DFT results

CsHgBr3 (Pm-3m); r²SCAN+rVV10; volume 34.2 Å³ per atom; vs experiment: volume = 38.42 Å³/atom (diffraction)
V3(PO4)2 (R-3m); HSE06 hybrid DFT; volume 10.3 Å³ per atom
FeCo3Pt2 (P4/mmm); r2SCAN meta-GGA; volume 12.7 Å³ per atom
As1 O24 Sn7 Sr8 (P1, No. 1); r²SCANh; volume 13.0 Å³ per atom
B3 In2 N3 Se3 (P2, No. 3); HSE06 hybrid DFT; volume 26.6 Å³ per atom
La1 O4 V1 (I4_1/a, No. 88); r²SCAN+U; volume 13.5 Å³ per atom; vs experiment: La1 O4 V1 (P21/c): volume = 13.91 Å³/atom (diffraction)
Ba1 La2 O4 (P1, No. 1); HSE06 hybrid DFT; volume 20.4 Å³ per atom
B10 Fe7 Mn3 (Pccn, No. 56); r2SCAN meta-GGA; volume 8.4 Å³ per atom